Calculated properties

Task: estimate the r²SCAN result for Y2CrC2 (Pnma).
Answer: D_calc 5.25 g/cm3, energy relative to competing phases 30 meV per atom, atomisation energy per atom 5.75 eV atom⁻¹ and DOS at the Fermi level 0.51 per eV per atom

Q: What does r²SCAN give for the (11-1) surface of Hf3TiN (C2/m)?
A: The surface energy γ is 1.9 J/m^2.

Q: What does r²SCAN give for Ti2RhCu2Ge2Si2 (Pnma)?
A: The cell volume per atom is 14 Å^3/atom.

Task: estimate the r²SCAN+rVV10 result for Li2MnS2 (I4/mmm).
Answer: formation enthalpy -1.0 eV atom⁻¹

Task: estimate the r²SCAN result for the (01-13) facet of TiNiGe (P3m1) (spin polarization neglected).
Answer: surface energy γ 2.2 J/m^2

Task: estimate the r²SCAN+rVV10 result for Ti3NbP5 (P3m1).
Answer: D_calc 4.64 g/cm3 and energy relative to competing phases 41 meV per atom

Task: estimate the r²SCAN result for LaCo2Ni3 (Pmma).
Answer: cell volume per atom 14 Å^3/atom

Task: estimate the r²SCAN+rVV10 result for HfP2Se7 (C2/m).
Answer: D_calc 5.04 g/cm3, energy relative to competing phases 1 meV per atom and atomisation energy per atom 3.78 eV atom⁻¹

Q: What does r²SCAN give for LiMgVO4 (Cmcm)?
A: The formation enthalpy is -2.7 eV atom⁻¹.

As measured, FeS2 (Pa-3) has a volume of 13.24 Å³/atom (diffraction).
Q: What does r²SCAN give for iron pyrite (FeS2)?
A: The cell volume per atom is 13 Å^3/atom.

Task: estimate the r²SCAN+rVV10 result for ZnSn3Sb2 (Pmma).
Answer: calculated Eg 0.0 eV

Task: estimate the r²SCAN result for VMo2N4 (Pnnm).
Answer: formation enthalpy -0.8 eV atom⁻¹

Q: What does r²SCAN give for CaTiInSi2 (Cmc21)?
A: The calculated Eg is 0.0 eV.

Q: What does r²SCAN give for WRe2C2 (P63/mmc)?
A: The D_calc is 17.40 g/cm3, the energy relative to competing phases is 26 meV per atom, the atomisation energy per atom is 7.75 eV atom⁻¹ and the DOS at the Fermi level is 0.23 per eV per atom.

Task: estimate the r²SCAN+U+rVV10 result for BiTi2O5 (P4/mmm).
Answer: maximum local magnetic moment 0.36 Bohr magnetons, spontaneous magnetization 0.00 T, modulus of the electron spin polarization P(EF) 0.00 % and energy advantage of parallel spin alignment over the best alternative arrangement -16 meV per magnetic atom

Q: What does r²SCAN give for SrMnBi2 (I4/mmm)?
A: The calculated Eg is 0.0 eV.